First-principles data

trigonal Zr2NbN3 [P-3m1] (keeping the Ti2NbN3 lattice) was studied in GGA-PBE, where its ⟨d_NN⟩ equals 2.146 Å and its Zr-site bond length averaged over the 6 nearest neighbours equals 2.169 Å.
monoclinic Ga3Al2Sb5 [C2] was studied in PBE+D3(BJ), where its hole effective mass (harmonic mean over directions) equals 0.087 m₀.
orthorhombic Sn3C2Ge [Imm2] was studied in GGA-PBEsol, where its ΔH_f equals 0.66 eV atom⁻¹.
tetragonal PbSnSeTe [P4/mmm] (uniaxial [110] strain of +1%) was studied in GGA-PBEsol, where its length of lattice vector a equals 4.427 Å, its c-axis length equals 6.196 Å, its ρ_calc equals 7.280 g/cm³, its ⟨d_NN⟩ equals 3.098 Å, its minimum first-shell coordination distance d_min of Pb equals 3.098 Å and its longest Pb–X distance (X = first-shell neighbor) equals 3.147 Å.
Within GGA-PBE, CuPt-ordered InGaAs2 (-1.5% (0001) biaxial strain) is found to have an out-of-plane strain normal to (0001) of 0.751 %.
tetragonal RbCdSb [P4/nmm] was studied in PET-OMAD-S+D3(BJ) (machine-learned potential) (remark: without LO-TO splitting), where its ω_max(Γ) equals 149 cm^-1.
MgZnSe2 [P3m1] was studied in GGA-PBE, where its theoretical band gap equals 1.55 eV.
Within GGA-PBEsol, Ba2PbZr3O9 [P4/mmm] (at 7.5 GPa) is found to have a CBM effective mass of 0.55 m₀.
In the lab, Si0.5Ge0.5 (alloy, amorphous) shows an optical gap of 1.43 eV (film, hydrogenated a-Si,Ge:H, about 50 at.% Ge, magnetron sputtered, Tauc plot). Within HSE06+SOC, zinc-blende SiGe [F-43m] is found to have a theoretical band gap of 1.03 eV.
tetragonal KLaSn2O6 [P4/mmm] was studied in MACE-MPA-0 (machine-learned potential), where its average volume per atom equals 13.8 Å3/atom.
cubic Zn4Te3S [P-43m] (-0.8% (001) biaxial strain) was studied in Stillinger-Weber (force field), where its E_strained − E_unstrained equals 1.012 meV/atom and its mean in-plane stress σ_∥ (positive = tensile) equals -0.792 GPa.
As measured, PdSn (Pnma) has a band gap of 0 eV (B31, a metal, no gap). orthorhombic PdSn was studied in GGA-PBE, where its theoretical band gap equals 0.00 eV.
Within PET-MAD-S 1.6 (machine-learned potential), Zn2TeSe [P-4m2] (-1% biaxial strain in the (100) plane) is found to have an average volume per atom of 25.2 Å3/atom.
VZrC2 [P4/mmm] was studied in GGA-PBE, where its average volume per atom equals 11.1 Å3/atom.
Within PBE+U, monoclinic Sr5V2CrO10 [Cm] is found to have an average volume per atom of 14.6 Å3/atom.
In the lab, unstrained CuCl (F-43m) shows a highest zone-centre phonon of 173 cm⁻¹ (single crystal, 80 K, Raman). zinc-blende CuCl (ε = +2% along [001], all other strain components zero) was studied in RPBE (remark: without LO-TO splitting), where its ω_max(Γ) equals 94 cm^-1.
In experiments on unstrained Al (Fm-3m), the volume is 16.41 Å³/atom (diffraction). Al (-2.4% (110) biaxial strain) was studied in MEAM (force field), where its average volume per atom equals 16.2 Å3/atom.
Within r²SCAN, monoclinic HfTaC2 [P2/m] (ordered P2/m structure) is found to have a density of states N(E) averaged over approximately E_F ± 0.4 eV of 0.238 states/eV per atom and a ΔE vs. Pm order of -2.825 meV/atom.
L12 SiNi3 was studied in r²SCAN+rVV10 (remark: doubtful), where its density of states N(E) averaged over approximately E_F ± 0.2 eV equals 0.463 states/eV per atom.
rhombohedral Al2NP [R3m] (-1% (11-20) biaxial strain) was studied in GGA-PBEsol, where its out-of-plane strain normal to (11-20) equals 0.829 %.
Within GGA-PBE, monoclinic W3Ag [P2/m] (+3% (010) biaxial strain, out-of-plane dimension fixed) is found to have a ⟨d_NN⟩ of 2.739 Å, a minimum first-shell coordination distance d_min of W of 2.643 Å and a longest W–X distance (X = first-shell neighbor) of 3.498 Å.
ScInSi2O7 [C2] (-2% biaxial strain in the (010) plane) was studied in r²SCAN+rVV10, where its CBM effective mass equals 0.54 m₀.
orthorhombic W3MoS8 [Pmm2] (-1% (010) biaxial strain) was studied in GFN1-xTB (tight binding), where its hole effective mass (harmonic mean over directions) equals 0.782 m₀, its E_strained − E_unstrained equals 2.447 meV/atom and its mean in-plane stress σ_∥ (positive = tensile) equals -2.334 GPa.
Ru2CoPdSi8 [R-3m] was studied in GGA-PBEsol, where its average volume per atom equals 14.6 Å3/atom.